DFT results

crystal  symmetry  system  functional  remark  result  measured
rhombohedral K₃WO₃F₃  R3  Cl on the O site (ClO), 1 of 9 replaced  PBEsol  doubtful: the result may have an error that comes from the set-up or the analysis  maximum local spin moment 0.404 μB  -
RuNiCu  Imm2  (010) surface, 3.6 Å film  PBEsol  -  density of states within about 0.2 eV of the Fermi energy 1.351 states/eV per atom; spin polarization ratio near the Fermi energy -27.81 %; maximum local spin moment 0.631 μB  -
cubic calcium fluoride (CaF₂)  Fm3̄m  (311) surface plane, thickness t = 16.3 Å  HISS  -  theoretical VBM–CBM gap 8.58 eV  bulk CaF2 (Fm-3m): band gap = 12.1 eV
Fe2Pt  Pnma  neutral Pt-on-Fe antisite (site 2 of 2), 24-atom cell  PBEsol  -  average outward breathing displacement of the defect's nearest neighbours 0.029 Å; largest displacement magnitude among host-lattice atoms 0.078 Å  -
monoclinic gold gallium antimonide (Au₈Ga₂Sb)  C2/m  (110) surface plane, thickness t = 11.2 Å  BEEF-vdW  doubtful: it includes the strain energy of another functional's geometry  γ_surf 0.43 J/m2  -
hexagonal YGaO₃  P6₃cm  C on the Ga site (CGa), 1 of 6 replaced  SCAN+rVV10  doubtful  total spin moment ms of the cell 0.465 μB; maximum local spin moment 0.073 μB  -
orthorhombic NaHSe  Ama2  P on the Se site (PSe), 1 of 16 replaced  HSE06  -  theoretical largest spacing between adjacent energy levels near the Fermi level 1.769 eV; theoretical HOMO-LUMO energy gap ΔEHL 1.769 eV; total spin moment ms of the cell 1 μB  -
ScCuSSe  C2/m  (100) surface, 6.2 Å film  HISS  -  theoretical VBM–CBM gap 2.11 eV  -
monoclinic N₂SI₂  P2₁/c  freestanding sheet, 2L  r2SCAN+rVV10  -  ionization potential 5.73 eV  -
hexagonal scandium sulfide (Sc₂S)  P6₃mc  -  HSE06  -  density of states within about 0.4 eV of the Fermi energy 0.730 states/eV per atom  -
cubic Nb-Ir-Co compound NbIrCo₄  F4̄3m  neutral missing Ir atom (VIr), supercell of 24 atoms  r2SCAN  -  density of states within about 0.4 eV of the Fermi energy 0.935 states/eV per atom; spin polarization ratio near the Fermi energy -53.57 %; total spin moment ms of the cell 26.3 μB; maximum local spin moment 1.843 μB  -
Ti2FeAl3  P63/mmc  Mn substituting for Fe, 16.7% Mn  PBEsol  -  unit-cell parameter a 5.038 Å; c 7.946 Å; doped-site bond distance d_avg, averaged over the 6 nearest neighbours 2.479 Å; per-atom volume change ΔV/V0 0.384 %  -
orthorhombic Sr-Pb compound Sr₂Pb (001) surface  Pnma  thickness t = 5.0 Å  r2SCAN+SOC  -  EA 2.18 eV  -
W2GeSi3  P21/m  -  PBEsol  -  density of states within about 0.4 eV of the Fermi energy 0.163 states/eV per atom; GH 186.0 GPa; E_VRH 435.9 GPa; Voigt-Reuss-Hill Poisson ratio ν_VRH 0.172; vL (polycrystal) 6.666 km s⁻¹; transverse sound velocity vt of the polycrystalline aggregate 4.196 km s⁻¹  -
V4AgTe8  F-43m  (001) surface, 10.9 Å film  PBEsol  -  workfunction 4.98 eV  -
Sn₂GeS₂Se₄  -  Bi on the Sn site (BiSn) in a sheet, 7.14% Bi substitution  PBEsol  -  theoretical largest spacing between adjacent energy levels near the Fermi level 0.506 eV; theoretical HOMO-LUMO energy gap ΔEHL 0.000 eV  -
trigonal ordered Cs₀.₅Rb₁.₅KBi  P3m1  neutral Cs antisite on the K site (CsK) (next to 3 Bi, 3 Cs and 3 Rb), supercell of 32 atoms  HSE06  -  average outward breathing displacement of the defect's nearest neighbours 0.049 Å; largest displacement magnitude among host-lattice atoms 0.105 Å  -
tetragonal rubidium nickel chloride (Rb₂NiCl₅)  I4mm  (100) surface plane, thickness t = 14.1 Å  HSE06  -  ionization potential 7.56 eV  -
rhombohedral Ir-Co-Ni-Al compound IrCo₂NiAl₄  R3̄m  Zn on the Al site (ZnAl) (next to 6 Al, 4 Co, 3 Ir and 1 Ni), 1 of 16 replaced  SOGGA  -  density of states within about 0.4 eV of the Fermi energy 0.473 states/eV per atom; spin polarization ratio near the Fermi energy 8.36 %; total spin moment ms of the cell 4.571 μB; maximum local spin moment 0.465 μB  -
tetragonal Sr-La-Ag compound SrLa₂Ag  P4mm  Na on the Sr site (NaSr), 1 of 8 replaced  BEEF-vdW  -  density of states within about 0.4 eV of the Fermi energy 1.274 states/eV per atom  -
tetragonal ordered Cs₀.₂₅Rb₀.₇₅MgP  I4mm  -  HSE06  -  formation enthalpy -0.69 eV per atom  -
Ti2WGe2  P4/mbm  (101) surface, 12.3 Å film  PBEsol  -  γ_surf 2.32 J/m2  -
rhombohedral cesium potassium gold arsenide (Cs₃K₂AuAs₂)  R3̄m  -  PBEsol  -  mean atomic volume 35.1 Å³ per atom  -
CoCuAl2  Fm-3m  (110) surface, 10.2 Å film  EAM (force field)  -  γ_surf 1.28 J/m2  -
rhombohedral Ta-V-Rh compound Ta₃V₃Rh₂ (101̄0) surface  R32  thickness t = 6.0 Å  r2SCAN  -  workfunction 4.08 eV  -
tetragonal Zr₂N₂O  I4/mmm  -  LDA  doubtful  harmonic average of the effective mass of holes over crystal directions 0.742 m_0  -
MnFeAl  I4mm  -  PBEsol  without LO-TO splitting  highest Γ-point phonon frequency 366 cm⁻¹  -
Ca2NiWO6  P21/c  (010) surface, 11.0 Å film  HLE16  -  ionization potential 6.49 eV  -
In₂Si₂P₃Br₃  -  freestanding sheet  r2SCAN  doubtful  ionization potential 6.04 eV  -
CrSbS3  Pnma  (001) surface, 6.3 Å film  HSE12  -  theoretical VBM–CBM gap 2.40 eV  bulk CrSbS3 (Pnma): band gap = 0.9 eV (resistivity against temperature)
trigonal Co-Pt-Ni compound CoPt₂Ni₃  P3m1  -  PBEsol  -  transverse sound velocity vt of the polycrystalline aggregate 2.803 km s⁻¹; Debye temperature ΘD from the average sound velocity 404.0 K  -
Bi2Te3-type In₂Te₃  -  Al on the In site (AlIn), 1 of 14 replaced  r2SCAN+D3(BJ)  doubtful: it includes the strain energy of another functional's geometry  substitution energy -0.06 eV  -